DFT (PBE) run on MnFeAs (space group P-62m) finished: lattice constant a = 6.371 Å, lattice constant c = 3.338 Å, density = 7.883 g/cm³, mean distance to the nearest neighbour = 2.427 Å, shortest distance from Fe to its first shell of neighbours = 2.353 Å, longest distance from Fe to its first shell of neighbours = 2.391 Å; vs observed: a = 6.263, c = 3.544 Å (diffraction)
Tersoff (force field) run on zincite (zinc(II) oxide), +1% uniaxial strain along [11-20], other dimensions held (remark: without LO-TO splitting) finished: top optical phonon = 665 cm-1; vs observed: ZnO (P63mc): highest zone-centre phonon 552 cm⁻¹ (the silent B1 mode, at 10 K, by inelastic neutron scattering, on a single crystal)
DFT (PBEsol) run on MgTe3 (space group P-421m) finished: elastic constant C11 = 67.75 GPa, elastic constant C12 = 37.70 GPa, elastic constant C13 = 11.45 GPa, elastic constant C33 = 25.88 GPa, elastic constant C44 = -0.07 GPa
DFT (PBEsol) run on Li2Zn3Te4 (space group P-43m), -1.6% biaxial strain in the (111) plane finished: volume = 25.5 Å³/atom
r2SCAN meta-GGA run on Pd5TlAs (space group P4/mmm), -1% uniaxial strain along [100] finished: density of states within about 0.2 eV of the Fermi level = 0.154 states/eV per atom, energy relative to the unstrained cell = 0.472 meV/atom, uniaxial stress, positive in tension = -0.890 GPa
DFT (PBE) run on NiAs-type CrTe (space group P63/mmc), spins ferromagnetic (remark: doubtful) finished: density of states within about 0.4 eV of the Fermi level = 0.568 states/eV per atom, spin polarisation near the Fermi level = 51.35 %
DFT (PBE) run on La2Ge (space group P63/mmc) finished: density of states within about 0.2 eV of the Fermi level = 1.497 states/eV per atom, shear modulus (Hill average) = 16.33 GPa, Young's modulus (Hill average) = 44.18 GPa, elastic constant C11 = 70.09 GPa, elastic constant C12 = 53.72 GPa, elastic constant C13 = 30.60 GPa
DFT-LDA run on ordered Sc0.625Al0.375N (space group R-3m), at 8 GPa (remark: doubtful: the gap is so narrow that the bands may be inverted) finished: mean electron mass = 0.30 m_e
DFT (PBE) run on In5Bi3 (space group I4/mcm), -0.75% uniaxial strain along [110] finished: lattice constant a = 8.401 Å, lattice constant c = 13.40 Å, density = 8.438 g/cm³, mean distance to the nearest neighbour = 3.267 Å, shortest distance from In to its first shell of neighbours = 3.197 Å, longest distance from In to its first shell of neighbours = 3.923 Å; vs observed: unstrained In5Bi3 (I4/mcm): a = 8.544, c = 12.68 Å (X-ray powder diffraction)
MACE-MPA-0 (machine-learned potential) run on ordered NiGe0.5Si0.5 (space group Pmc21), +2.4% biaxial strain in the (001) plane finished: energy relative to the unstrained cell = 8.023 meV/atom, mean in-plane stress, positive in tension = 4.030 GPa
SevenNet-0 (machine-learned potential) run on MgSiO3 (space group Imm2), started as Cm finished: volume = 8.8 Å³/atom; vs observed: MgSiO3 (Pbca): volume 10.41 Å³/atom (diffraction)
DFT (PBEsol) run on gallium(III) phosphide (space group Pa-3) finished: shear modulus (Hill average) = 58.27 GPa, Young's modulus (Hill average) = 141.1 GPa, elastic constant C11 = 156.8 GPa, elastic constant C12 = 43.76 GPa, elastic constant C44 = 59.47 GPa; vs observed: GaP (F-43m): Young's modulus 140 GPa; GaP (zincblende, F-43m): shear modulus 58 GPa (isotropic polycrystal average)
DFT (PBEsol) run on BaSrMn2O6 (space group P-6m2), no spin finished: volume = 12.3 Å³/atom
PBE0 run on hafnium germanate (space group P-421m) finished: calculated band gap = 4.80 eV
DFT (PBE) run on RuPtO4 (space group Cmmm), +0.5% uniaxial strain along [010] finished: calculated band gap = 0.00 eV
HSEsol run on ordered Zr0.8Hf0.2O2 (space group R-3m) finished: calculated smallest direct gap = 5.328 eV
DFT (PBE) run on Cu2FeGeS4 (space group Fmm2), +4.5% shear strain between [010] and [001] finished: largest spin moment on one atom = 3.091 μB, energy relative to the unstrained cell = 4.962 meV/atom, shear stress = 1.868 GPa; vs observed: unstrained Cu2FeGeS4 (I-42m): ordered moment 3.5 μB (for Fe, 4.2 K, powder neutron diffraction)
DFT-LDA run on Mg2Zn3O5 (space group Imm2), -1.5% biaxial strain in the (001) plane finished: volume = 11.4 Å³/atom
DFT (PBE) run on TaPO (space group C2/m) finished: calculated band gap = 0.00 eV
DFT (PBEsol) run on RuCo2NiSi8 (space group Cmmm), at 5 GPa finished: lattice constant a = 7.534 Å, lattice constant b = 10.89 Å, lattice constant c = 3.753 Å, density = 5.419 g/cm³, mean distance to the nearest neighbour = 2.292 Å, shortest distance from Si to its first shell of neighbours = 2.261 Å
DFT (PBE) run on PbNiCl4 (space group C2/m) finished: net moment = 0.33 μB/atom
SevenNet-l3i5 (machine-learned potential) run on Ba2RuNbO6 (space group P4/mmm) (remark: without LO-TO splitting) finished: top optical phonon = 660 cm-1
DFT (PBE) run on wurtzite magnesium selenide (space group P63mc) finished: static permittivity = 7.3
DFT (PBE) run on MnFe2CoNi8 (space group C2/m), +2% uniaxial strain along [100], other dimensions held finished: density of states within about 0.4 eV of the Fermi level = 0.881 states/eV per atom, spin polarisation near the Fermi level = -41.32 %, largest spin moment on one atom = 3.245 μB, energy relative to the unstrained cell = 4.436 meV/atom, uniaxial stress, positive in tension = 6.133 GPa